Calculated properties

1. Bi2Ti2PoS4 [P-6m2]: r²SCAN+D4, from the optical spectrum ħω_p (Drude) 5.91 eV
2. RbBa₃Bi₄O₁₂ [R3̄c]: r²SCAN, from the optical spectrum ħω_p (Drude) 3.69 eV
3. ordered YHg₀.₅Zn₁.₅ [P6/mmm], wavelength: 633, thickness: 10: r²SCAN+rVV10, from the optical spectrum ħω_p (Drude) 4.82 eV
4. ScNiSi [Pnma]: r²SCAN+rVV10, from the optical spectrum ħω_p (Drude) 3.40 eV
5. CaCu₂Al₂ [I4/mmm]: r²SCAN, from the optical spectrum ħω_p (Drude) 6.64 eV
6. Nb₈C₇ [Fm3̄m]: r²SCAN, from the optical spectrum ħω_p (Drude) 4.77 eV
7. MgPd₂Si [Fm3̄m]: r²SCAN, from the optical spectrum ħω_p (Drude) 7.50 eV
8. Mg₆Hg₃Ga₂ [Ibam]: r²SCAN, from the optical spectrum ħω_p (Drude) 4.72 eV
9. AcGaO [P2₁/m], wavelength: 1064, thickness: 10: r²SCAN, from the optical spectrum ħω_p (Drude) 2.65 eV
10. Ca₅Au₄Te₃ [P3̄m1]: r²SCAN+rVV10, from the optical spectrum ħω_p (Drude) 2.33 eV
11. LiPd₄In₃ [Im3̄m]: r²SCAN, from the optical spectrum ħω_p (Drude) 6.91 eV
12. Sr₃PdGa₅ [P6̄2m], wavelength: 633, thickness: 10: PBEsol, from the optical spectrum ħω_p (Drude) 4.66 eV
13. A15 Mo₃Si [Pm3̄n]: r²SCAN, from the optical spectrum ħω_p (Drude) 5.86 eV
14. Sc₂HfSe₄ [Cmmm]: r²SCAN+rVV10, from the optical spectrum ħω_p (Drude) 4.15 eV
15. CaPdIn [P6̄2m]: r²SCAN, from the optical spectrum ħω_p (Drude) 4.54 eV
16. Ba₄Nb₇O₁₅ [P4/mmm]: r²SCAN, from the optical spectrum ħω_p (Drude) 3.37 eV
17. Na₂Au [I4/mcm], wavelength: 633, thickness: 10: PBEsol, from the optical spectrum ħω_p (Drude) 5.86 eV
18. TlGaSe [P-3m1]: r²SCAN, from the optical spectrum ħω_p (Drude) 2.93 eV
19. CaNi₂As₂ [I4/mmm], wavelength: 520, thickness: 10: r²SCAN, from the optical spectrum ħω_p (Drude) 4.84 eV [experiment: plasma energy 4.34 eV (single crystal, in the basal plane, 300 K, ab-plane reflectance)]
20. YPt₂Ga₂ [I4/mmm]: r²SCAN, from the optical spectrum ħω_p (Drude) 6.26 eV
21. Ta2SeS3 [P-3m1]: r²SCAN, from the optical spectrum ħω_p (Drude) 3.63 eV
22. BaZn₂Ge₂ [I4/mmm]: r²SCAN, from the optical spectrum ħω_p (Drude) 3.42 eV
23. KThSe4 [Cmmm]: r²SCAN+rVV10, from the optical spectrum ħω_p (Drude) 5.02 eV
24. Hg₂InNbS₂ [P6̄m2]: r²SCAN+rVV10, from the optical spectrum ħω_p (Drude) 4.54 eV